First-principles data

As measured, unstrained SiP (Cmc21) has a band gap of 1.71 eV. Calculations on SiP in R3m (on the lattice of GeP) with HSE06 yield a calculated band gap E<sub>g</sub> of 0.71 eV. Calculations on VTiGe<sub>2</sub>Si<sub>2</sub> in C2 with HSE06 yield a calculated band gap E<sub>g</sub> of 0.00 eV. With vdW-DF2, we obtain for Ag<sub>2</sub>CaSe<sub>2</sub> in P-3m1 (on the lattice of SrAg2Se2) a calculated band gap E<sub>g</sub> of 0.30 eV. Calculations on Au<sub>8</sub>Pt<sub>2</sub>NbTa in C2/m (on the lattice of TaNbPt2Pd8) with HSE06 yield a calculated band gap E<sub>g</sub> of 0.00 eV. With HSE06, we obtain for Sc<sub>2</sub>BAlN<sub>4</sub> in P3m1 a calculated band gap E<sub>g</sub> of 3.76 eV. Calculations on InAg<sub>2</sub>BS<sub>4</sub> in I-4 (+3% biaxial strain in the (001) plane) with QSGW yield a calculated band gap E<sub>g</sub> of 2.73 eV. Calculations on Ag<sub>2</sub>BrI in P4<sub>2</sub>cm with LC-ωPBE yield a calculated band gap E<sub>g</sub> of 7.78 eV. With PBEsol, we obtain for Co<sub>2</sub>ZrCa in P4/mmm (on the lattice of CaZrIr2) a calculated band gap E<sub>g</sub> of 0.00 eV. Calculations on AlAuMgCa in Cmc2<sub>1</sub> with HSEsol yield a calculated band gap E<sub>g</sub> of 0.00 eV. With DSH+SOC, we obtain for La<sub>3</sub>Se<sub>2</sub>SF<sub>3</sub> in R32 a calculated band gap E<sub>g</sub> of 2.64 eV. With TASK, we obtain for HgSn<sub>2</sub>MgTe<sub>4</sub> in P2/m a calculated band gap E<sub>g</sub> of 0.00 eV. With PBEsol, we obtain for ZrYF<sub>6</sub> in Fm-3m (+1% uniaxial strain along [110]) a calculated band gap E<sub>g</sub> of 0.00 eV.